Computed values

AgMoO6Sb (P-31c) | hybrid DFT (HSE06) | theoretical E_gap: 1.35 eV
Li2Rb2Se4Th (C2/m) | hybrid DFT (HSE06) | theoretical E_gap: 2.94 eV
Br6CsIn2Y (R3) | hybrid DFT (HSE06) | theoretical E_gap: 3.82 eV
Cs2Hg3I8 (Cm) | hybrid DFT (HSE06) | theoretical E_gap: 2.61 eV
Cd2Na2O3 (P2_1/c) | hybrid DFT (HSE06) | theoretical E_gap: 1.51 eV
CrGaNi6 (P4/mmm) | DFT (r2SCAN) | theoretical E_gap: 0.00 eV
Bi2OS2 (C2/m) | GW (G₀W₀@r2SCAN) | theoretical E_gap: 2.17 eV [experiment: Bi2OS2 (tetragonal layered, CeOBiS2 type, P4/nmm): band gap 0.99 eV (powder, diffuse reflectance)]
Mg2Ir3Si (R-3m) | DFT (r2SCAN) | theoretical E_gap: 0.00 eV
NaO8V4 (Cm) | hybrid DFT (HSE06) | theoretical E_gap: 1.46 eV
Cs2EuBr2Cl2 (I4/mmm) | hybrid DFT (HSE06) | theoretical E_gap: 3.01 eV
Ca2Te6Tl3U (C2/m) | hybrid DFT (HSE06) | theoretical E_gap: 0.59 eV
Co3La4 (R-3m) | DFT (r2SCAN) | theoretical E_gap: 0.00 eV
La2N4U (Pbam) | hybrid DFT (HSE06) | theoretical E_gap: 2.24 eV
F6Fe2Fr (I4_1/amd) | hybrid DFT (HSE06) | theoretical E_gap: 0.00 eV
Ho2Li3S6Sm (C2/m) | DFT (r2SCAN) (remark: 4f levels left out) | theoretical E_gap: 2.30 eV
H8Na6V (Fm-3m) | hybrid DFT (HSE06) | theoretical E_gap: 3.29 eV
C14H14Cl2CuN2O2 (P-1) | hybrid DFT (HSE06) | theoretical E_gap: 3.26 eV
Ag2CoS6Ti2 (C2/m) | DFT (r2SCAN) | theoretical E_gap: 0.47 eV
CaCrP2Ru (I-4m2) | DFT (r2SCAN) | theoretical E_gap: 0.00 eV
Rb2B10O14(OH)4·H2O (P-1) | hybrid DFT (HSE06) | theoretical E_gap: 7.73 eV
Sn2ICl3 (C2/m) | hybrid DFT (HSE06) | theoretical E_gap: 3.11 eV
RbBiCl14 (P1) | hybrid DFT (HSE06) | theoretical E_gap: 3.72 eV
arsenic(III) acetate (R3c) | hybrid DFT (HSE06) | theoretical E_gap: 6.31 eV
Mn3O8Sr2 (C2/m) | hybrid DFT (HSE06) | theoretical E_gap: 3.26 eV
caesium hexafluoroosmate(V) (R-3m) | hybrid DFT (HSE06) | theoretical E_gap: 3.84 eV
Ag2MgSnS4 (I-4) | GW (G₀W₀@r2SCAN) | theoretical E_gap: 2.07 eV
Br2ClTl3 (Immm) | r2SCAN+rVV10 | theoretical E_gap: 2.34 eV
C16H10Cl4O6Zn (P-1) | r2SCAN+rVV10 | theoretical E_gap: 3.42 eV
O6Ra2ReSm (Fm-3m) | hybrid DFT (HSE06) (remark: 4f levels left out) | theoretical E_gap: 0.88 eV
A-site-ordered perovskite Cu3ErFe4O12 | hybrid DFT (HSE06) (remark: 4f levels left out) | theoretical E_gap: 2.04 eV
AtCa2Sb (R-3m) | hybrid DFT (HSE06) | theoretical E_gap: 1.76 eV
Ba2Co3N2 (Cmce) | hybrid DFT (HSE06) | theoretical E_gap: 0.11 eV